PBE+D3(BJ) predicts that the point defect Re_Mo (site 3 of 4) in Mo4S7Se (space group No. 6) (1 in every 8 substituted) has a unit-cell edge length a of 5.473 Å, a b-axis length of 3.161 Å, a unit-cell edge length c of 12.13 Å, an average distance from the impurity site to the 6 nearest atoms of 2.392 Å and a per-atom volume change ΔV/V0 of -0.651 %. PBE gives the point defect Ni_Fe in Fe (space group No. 139) (12.5% Ni doping, +3% biaxial strain in the (001) plane) a unit-cell edge length a of 2.914 Å, a unit-cell edge length c of 2.793 Å, an average distance from the impurity site to the 14 nearest atoms of 2.654 Å and a per-atom volume change ΔV/V0 of 1.589 %. PBEsol predicts that the point defect As_Si in SrCaSi (space group No. 62) (x_As = 12.5%) has a unit-cell edge length a of 7.937 Å, a b-axis length of 4.876 Å, a unit-cell edge length c of 9.047 Å, an average distance from the impurity site to the 9 nearest atoms of 3.276 Å and a per-atom volume change ΔV/V0 of -0.484 %. PBE+D3(BJ) predicts that NbCl4 (space group C2/m) has a unit-cell edge length a of 11.81 Å, a b-axis length of 6.808 Å, a unit-cell edge length c of 8.236 Å, a density of 3.155 g/cm³, a ⟨dNN⟩ of 2.379 Å and an angle between the a and c axes of the conventional cell of 131.7 degrees. As measured, it has b = 6.838 Å (powder X-ray diffraction, on the paper's own axes) and a density of 3.2 g/cm³ (monoclinic, 298 K). PBEsol gives Ge5Sn (space group No. 156) a unit-cell edge length a of 4.124 Å, a unit-cell edge length c of 10.12 Å, a density of 5.369 g/cm³, a ⟨dNN⟩ of 2.489 Å and a d_min (non-H atoms only) of 2.457 Å. PBEsol predicts that the point defect S_I in BaScO2I (space group No. 15) (1 in every 6 substituted) has a unit-cell edge length a of 6.002 Å, a b-axis length of 13.71 Å, a unit-cell edge length c of 5.622 Å, an average distance from the impurity site to the 21 nearest atoms of 3.931 Å and a per-atom volume change ΔV/V0 of -1.374 %. PBE gives Ti4Si3Ge (space group Fmmm) a unit-cell edge length a of 7.315 Å, a b-axis length of 7.613 Å and a unit-cell edge length c of 8.638 Å. PBE gives tetragonal SiS2 (space group No. 122) a unit-cell edge length a of 5.639 Å and a unit-cell edge length c of 8.718 Å. In experiments on it, a = 5.42, c = 8.718 Å (X-ray diffraction). PBEsol gives Sr2CuAsO6 (space group Fm-3m) a unit-cell edge length a of 7.673 Å. PBEsol predicts that Ga2Al2SiO8 (space group No. 12) has a unit-cell edge length a of 12.14 Å, a b-axis length of 2.915 Å and a unit-cell edge length c of 9.182 Å. r2SCAN predicts that A-type Y2O3 (space group No. 164) has a unit-cell edge length a of 3.656 Å and a unit-cell edge length c of 5.848 Å. PBE predicts that P substituting for Si in Ge3Si (space group P-3m1) (1 in 8) has a unit-cell edge length a of 4.024 Å, a unit-cell edge length c of 13.13 Å, an average distance from the impurity site to the 4 nearest atoms of 2.467 Å and a per-atom volume change ΔV/V0 of 0.355 %. PBEsol predicts that ScAlO3 (space group No. 161) has a unit-cell edge length a of 5.067 Å, a unit-cell edge length c of 13.17 Å, a density of 4.082 g/cm³, a ⟨dNN⟩ of 1.913 Å and a mean separation ⟨d⟩ between scandium and its 6 closest neighbors of 2.121 Å. Experiment gives ScAlO3 (perovskite, Pnma) a density of 4.28 g/cm³. PBEsol gives a (010) film of PtNiSi2 (approximately 11 Å thick, indexed in the unit cell of the ordered structure) a unit-cell edge length a of 3.497 Å, a b-axis length of 5.759 Å, a ⟨dNN⟩ of 2.329 Å and a thickness d from the bottommost to the topmost atom of 9.564 Å. PBEsol predicts that Te substituting for Sb in Al3As2Sb (space group Cm) (1 in 5) has a unit-cell edge length a of 7.134 Å, a b-axis length of 12.38 Å, a unit-cell edge length c of 4.138 Å, an average distance from the impurity site to the 4 nearest atoms of 2.727 Å and a per-atom volume change ΔV/V0 of -0.153 %. PBE gives WMo3 (space group No. 123) a unit-cell edge length a of 3.166 Å, a unit-cell edge length c of 6.334 Å, a density of 12.34 g/cm³, a ⟨dNN⟩ of 2.741 Å and a shortest interatomic contact of 2.740 Å. PBE+D3(BJ) gives Ge substituting for Ga (site 1 of 4) in Ga4Se3S (space group P3m1) (1 in 16) a unit-cell edge length a of 3.754 Å, a unit-cell edge length c of 15.88 Å, an average distance from the impurity site to the 4 nearest atoms of 2.478 Å and a per-atom volume change ΔV/V0 of 0.580 %. PBE+D3(BJ) predicts that InGa3S4 (space group No. 156) has a unit-cell edge length a of 3.653 Å and a unit-cell edge length c of 15.71 Å. r2SCAN gives B1 LiCl a unit-cell edge length a of 5.112 Å, a density of 2.107 g/cm³, a ⟨dNN⟩ of 2.556 Å and a shortest interatomic contact of 2.556 Å. Measurements on LiCl (Fm-3m) find a = 5.15 Å (rock salt) and a density of 2.068 g/cm³ (rock-salt, 298 K). PBEsol predicts that NaTl (space group Fd-3m) has a unit-cell edge length a of 7.479 Å, a density of 7.219 g/cm³, a ⟨dNN⟩ of 3.239 Å and a shortest interatomic contact of 3.239 Å. In the lab, it shows a = 7.488 Å (NaTl type (B32)). PBEsol predicts that CaMgSi (space group No. 62) has a unit-cell edge length a of 7.392 Å, a b-axis length of 4.401 Å and a unit-cell edge length c of 8.236 Å. When CaMgSi (Pnma) is measured, a = 7.475, b = 4.427, c = 8.315 Å (296 K, diffraction, on the paper's own axes). PBE predicts that TaMo5 (space group No. 123) has a unit-cell edge length a of 3.184 Å, a unit-cell edge length c of 9.567 Å, a density of 11.31 g/cm³, a ⟨dNN⟩ of 2.748 Å and a mean separation ⟨d⟩ between tantalum and its 8 closest neighbors of 2.790 Å. PBE+D3(BJ) gives Sb2Se2Te (space group No. 160) a unit-cell edge length a of 4.110 Å, a unit-cell edge length c of 28.56 Å, a density of 6.309 g/cm³, a ⟨dNN⟩ of 2.910 Å and an average layer spacing d_avg of 9.519 Å. In experiments on it, a = 4.112, c = 29.495 Å (diffraction). PBEsol predicts that Ni3Sn2Bi2 (space group No. 12) has a unit-cell edge length a of 12.40 Å, a b-axis length of 4.085 Å, a unit-cell edge length c of 5.452 Å, a density of 10.42 g/cm³, a ⟨dNN⟩ of 2.626 Å and an angle between the a and c axes of the conventional cell of 106.5 degrees.